compound  symmetry  system  expt.  functional  result
hexagonal TaB2  -  pressure: 2 GPa  TaB2 (P6/mmm) at ambient pressure: resistivity 14 μΩ cm (295 K, handbook value), resistivity 14 μΩ cm (298 K, probably sintered sample)  r2SCAN  phonon contribution to the basal-plane electrical resistivity at room temperature 11.02 μΩ·cm; c-axis electron-phonon resistivity at room temperature 11.01 μΩ·cm; electron-phonon coupling parameter 1.058; electronic mean free path at room temperature 5.856 nm
CaCu5 intermetallic  P6/mmm, no. 191  constrained to the YCu5 lattice  -  PBEsol  phonon contribution to the basal-plane electrical resistivity at room temperature 6.732 μΩ·cm; c-axis electron-phonon resistivity at room temperature 3.812 μΩ·cm; electron-phonon coupling parameter 0.193; electronic mean free path at room temperature 17.77 nm
gamma-MoC  P-6m2  -  MoC (hexagonal): resistivity 50 μΩ cm; MoC (phase not stated): resistivity 49 μΩ cm (293 K), electron–phonon coupling constant 0.67  r2SCAN  phonon contribution to the basal-plane electrical resistivity at room temperature 7.832 μΩ·cm; c-axis electron-phonon resistivity at room temperature 10.14 μΩ·cm; electron-phonon coupling parameter 0.182; electronic mean free path at room temperature 22.61 nm
titanium aluminum nitride Ti2AlN  P6_3/mmc, no. 194  -1.2% (0001) biaxial strain  unstrained Ti2AlN (MAX phase, P63/mmc): resistivity 25 μΩ cm (300 K, residual resistivity ratio 8.5); unstrained Ti2AlN (P63/mmc): resistivity 39 μΩ cm (295 K)  PBEsol  phonon contribution to the basal-plane electrical resistivity at room temperature 15.48 μΩ·cm; c-axis electron-phonon resistivity at room temperature 21.37 μΩ·cm; electron-phonon coupling parameter 0.238; electronic mean free path at room temperature 9.274 nm
hcp Os  -  +1.6% (0001) biaxial strain  unstrained Os (P63/mmc): resistivity 9.09 μΩ cm (273 K, electrical conductivity), electron–phonon coupling constant 0.39 (by McMillan's formula); unstrained Os (hexagonal close packed, P63/mmc): resistivity 9.5 μΩ cm (293 K)  r2SCAN  phonon contribution to the basal-plane electrical resistivity at room temperature 10.29 μΩ·cm; c-axis electron-phonon resistivity at room temperature 5.982 μΩ·cm; electron-phonon coupling parameter 0.470; electronic mean free path at room temperature 7.544 nm
alpha-Ca  -  +2% (111) biaxial strain  unstrained Ca (fcc, Fm-3m): resistivity 3.43 μΩ cm  PBEsol  phonon contribution to the basal-plane electrical resistivity at room temperature 8.366 μΩ·cm; electronic mean free path at room temperature 18.67 nm
fluorite-type AuIn2  -  -3% (001) biaxial strain  unstrained AuIn2 (Fm-3m): resistivity 6.3 μΩ cm (273 K)  r2SCAN  phonon contribution to the basal-plane electrical resistivity at room temperature 7.114 μΩ·cm; c-axis electron-phonon resistivity at room temperature 6.472 μΩ·cm; electron-phonon coupling parameter 0.385; electronic mean free path at room temperature 16.71 nm
1T-PdTe2  -  -  resistivity 24 μΩ cm (hexagonal layered P-3m1, single crystal, in the basal plane, 300 K, four-probe electrical resistivity), resistivity 60 μΩ cm (CdI2 type, ceramic, 300 K, electrical resistivity), electron–phonon coupling constant 0.572 (by McMillan's formula, McMillan equation)  PBEsol  phonon contribution to the basal-plane electrical resistivity at room temperature 16.76 μΩ·cm; c-axis electron-phonon resistivity at room temperature 20.56 μΩ·cm; electron-phonon coupling parameter 0.534; electronic mean free path at room temperature 8.122 nm